Sr3ScPt4 (space group P4/mmm) / HSE06 hybrid DFT / computed band gap: 0.00 eV
MoRh6Ga (space group P4/mmm), +2.4% uniaxial strain along [100] / optB88-vdW / computed band gap: 0.00 eV
Ti3NbC2N2 (space group R3m), -4.5% uniaxial strain along [11-20] / vdW-DF-cx / density of states within about 0.2 eV of the Fermi level: 0.363 states/eV per atom
chalcopyrite BeCN2 (space group I-42d) / MACE-MPA-0 (machine-learned potential) / bulk modulus: 285 GPa
NiMn2TiO6 (space group R3) / r2SCAN meta-GGA / formation energy: -2.26 eV/atom
CdZrSi2O7 (space group C2), uniaxially strained by -4.5% along [100] / HSE06 hybrid DFT / computed band gap: 5.61 eV
InSiTe3, free-standing 2D crystal / HSEsol / electron effective mass: 0.33 m_e
YSc2P3 (space group I4/mmm) / DFT (PBEsol) / lowest optical phonon at the zone centre (negative if imaginary): 110.0 cm⁻¹
Ti3Ni (space group Pm-3n) / DFT (PBEsol) / computed band gap: 0.00 eV
Sc5Sb4S (space group Immm), uniaxially strained by -2.4% along [010] / r2SCAN meta-GGA / lattice constant a: 4.061 Å / lattice constant b: 5.659 Å / lattice constant c: 20.52 Å / density: 5.240 g/cm³ / mean distance to the nearest neighbour: 2.807 Å / shortest distance from Sb to its first shell of neighbours: 2.833 Å
HfS2 (space group R-3m) / OFR2 (remark: doubtful: it includes the strain energy of another functional's geometry) / formation energy: -1.74 eV/atom
InAlWO6 (space group P-31c), (11-20) plane strained biaxially by +2.4% / DFT (PBEsol) / energy relative to the unstrained cell: 10.56 meV/atom / mean in-plane stress, positive in tension: 6.505 GPa
hexagonal InGaO3 / optB88-vdW / volume: 12.1 Å³/atom [measured: volume 11.42 Å³/atom (diffraction)]
Fe5Ni3 (space group Cmmm) / r2SCAN meta-GGA / computed band gap: 0.00 eV
NbAl2Co (space group I4/mmm), magnetic ordering: ferromagnetic / rMS-RPBEl / magnetic moment: 0.33 μB/atom
MnPbSb2O8 (space group Cmmm), in the unit cell of MnSnSb2O8 / r2SCAN meta-GGA / longitudinal speed of sound in a polycrystal: 6.291 km/s / transverse speed of sound in a polycrystal: 2.938 km/s / elastic Debye temperature: 431.6 K